Li6CdCl8 (Fm-3m) was studied in SevenNet-0+D3(BJ) (machine-learned potential), where its bulk elastic modulus equals 40 GPa.
The (001) surface plane of orthorhombic Ta2NbC3 (tantalum niobium carbide) (Immm, #71) (18.9 Å film) was studied in PBEsol, where its workfunction equals 4.25 eV.
Within r2SCAN+D3(BJ), S on the Se site (SSe) in 1T-SnSe2 (1 in 18) is found to have a computed max. energy gap near EF of 0.971 eV and a computed energy gap between occupied and unoccupied states of 0.971 eV. Measurements on undoped SnSe2 (P-3m1) find a band gap of 1.23 eV (piezoreflectance and absorption).
Within PBEsol, chalcopyrite MgGeP2 is found to have a computed max. energy gap near EF of 1.293 eV and a computed energy gap between occupied and unoccupied states of 1.293 eV. When MgGeP2 (sphalerite, F-43m) is measured, the band gap is 2.0 eV.
triclinic In5AlSb6 (indium aluminum antimonide) (P1, #1) was studied in PBE, where its unit-cell parameter a equals 4.636 Å, its length of lattice vector b equals 8.063 Å and its lattice parameter c equals 12.28 Å.
Within GFN1-xTB (tight binding), W6Mo (P-1) is found to have a mean atomic volume of 17.3 Å3/atom.
Within SevenNet-l3i5 (machine-learned potential), neutral antisite Mn on the S sublattice (MnS) in trigonal Mn2FeSSe2 (P3m1, #156) (24-atom cell, from the pure elements) is found to have a defect formation enthalpy ΔHf of 0.52 eV.
Within LDA, rhombohedral ordered Sn0.25Ge0.75(11-20) (R3m, #160) (8.5 Å film, hydrogen-capped) is found to have an electron affinity χ of 3.77 eV.
Within PBEsol, orthorhombic NbPS(001) (Immm, #71) (17.9 Å film) is found to have a surface energy of 1.42 J m-2.
Neutral antisite In on the Te sublattice (InTe) in rhombohedral In2CTe (R3m, #160) (under -1% of biaxial strain in the (0001) plane (on the ordered crystal's own axes), 28-atom cell, from the pure elements) was studied in PBE+D3(BJ) (remark: doubtful: it includes the strain energy of another functional's geometry), where its defect formation enthalpy ΔHf equals 1.30 eV.
Within PBE, Zn on the Cr site (ZnCr) in rhombohedral CuCrS2 (copper chromium sulfide) (R3m, #160) (1 in 7) is found to have a total spin magnetic moment of the cell of 17.03 Bohr magnetons and a max. atomic spin moment ms of 2.616 Bohr magnetons.
Within LDA, orthorhombic Sb2Te3(010) (Immm, #71) (12.5 Å film) is found to have a workfunction of 4.36 eV. As measured, Sb2Te3 (R-3m) has a work function of 4.45 eV (bulk material value).
Within r2SCAN+rVV10, a neutral vacancy on the Pt sublattice (VPt) in hexagonal Pt2Si3 (platinum silicide) (P6_3/mmc, #194) (30-atom cell, Si-rich) (remark: doubtful: it includes the strain energy of another functional's geometry) is found to have a defect formation enthalpy ΔHf of 1.26 eV.
Within PBEsol, a neutral native In interstitial (In_i) in orthorhombic In3AsSb2 (Imm2, #44) (under -0.75% of biaxial strain in the (100) plane ({110} on the underlying cubic axes), 30-atom cell) is found to have a largest displacement of a host atom of 0.317 Å.
Within PBE, rhombohedral intermetallic FePd(11-20) (R-3m, #166) (8.1 Å film) is found to have an average nearest-neighbor distance of 2.560 Å, a height difference between the highest and lowest nuclei in the film of 6.827 Å and a closest atom–atom distance of 2.434 Å.
Within PBE, trigonal intermetallic RhCo2 (P-3m1, #164) (remark: without LO-TO splitting) is found to have a top zone-centre optical mode of 273 cm^-1.
Within PBEsol, neutral antisite K on the Na sublattice (KNa) in rhombohedral ordered K0.5Na0.5I (R-3m, #166) (28-atom cell) is found to have a computed max. energy gap near EF of 3.733 eV and a computed energy gap between occupied and unoccupied states of 3.733 eV.
Within r2SCAN, tetragonal intermetallic NiAgCu2(110) (P4mm, #99) (3.8 Å film) is found to have a surface energy of 1.57 J m-2.
Within PBEsol, orthorhombic intermetallic NbW(010) (Cmme, #67) (9.1 Å film) is found to have a workfunction of 4.73 eV.
Within PBEsol, the (10-10) surface plane of trigonal CrMnTe2 (chromium manganese telluride) (P-3m1, #164) (10.6 Å film) is found to have a DOS near EF (about ±0.2 eV) of 0.569 states/eV per atom, a DOS spin polarization near EF of -1.05 % and a max. atomic spin moment ms of 3.772 Bohr magnetons.
Se on the Br site (SeBr) in orthorhombic CaBr2 (1 in 16) was studied in PBEsol, where its total spin magnetic moment of the cell equals 0.998 Bohr magnetons and its max. atomic spin moment ms equals 0.483 Bohr magnetons.
cubic TaC (tantalum carbide) (F-43m, #216) was studied in SevenNet-l3i5 (machine-learned potential), where its mean atomic volume equals 14.1 Å3/atom. Experimentally, TaC (Fm-3m) has a volume of 11.04 Å³/atom (diffraction).
Within PBEsol, hexagonal NbReSi (niobium rhenium silicide) (P-62m, #189) is found to have a mean atomic volume of 14.7 Å3/atom.
Ba2NaAgCu2O4 (P-1) was studied in r2SCAN, where its computed band gap Eg equals 1.99 eV.
Na2SeO4 (Fddd) was studied in MACE-MPA-0 (machine-learned potential), where its mean atomic volume equals 14.7 Å3/atom. Measurements on it find a volume of 13.94 Å³/atom (diffraction).
Within PBE, Cd on the Mg site (CdMg) in wurtzite MgTe (1 in 18) is found to have a unit-cell parameter a of 4.611 Å, a lattice parameter c of 7.509 Å, an average nearest-neighbor distance at the 4-coordinate dopant site of 2.866 Å and a per-atom volume change ΔV/V0 of 0.297 %.
Within PBEsol, the (010) surface of SnPb2SiCGe3 (Amm2) (12.4 Å film) is found to have a DOS near EF (about ±0.2 eV) of 0.374 states/eV per atom.
A (001) slab of KCl (potassium chloride) (about 12 Å thick, with Au for the outermost K) was studied in HSE06, where its valence band maximum below the vacuum level equals 7.55 eV.
Within PBEsol, orthorhombic PtGe2 (platinum germanide) (Pnnm, #58) is found to have a DOS near EF (about ±0.4 eV) of 0.371 states/eV per atom.
Within PBEsol+D3(BJ), rhombohedral ZnSiN2(11-20) (R3m, #160) (7.7 Å film) is found to have a valence band maximum below the vacuum level of 5.55 eV.
monoclinic ordered Sc0.8In0.2N(100) (C2/m, #12) (18.4 Å film) was studied in HSE06+D3(BJ), where its valence band maximum below the vacuum level equals 3.63 eV.
rhombohedral InBNP(11-20) (R3m, #160) (8.5 Å film) was studied in PBEsol, where its valence band maximum below the vacuum level equals 4.72 eV.